How well do first-principles methods describe Pb3Al2F12 (P21/c)?

Volume. Experiment gives 13.47 Å³/atom (293 K, diffraction). Calculations give 13.4 Å³/atom with r²SCAN.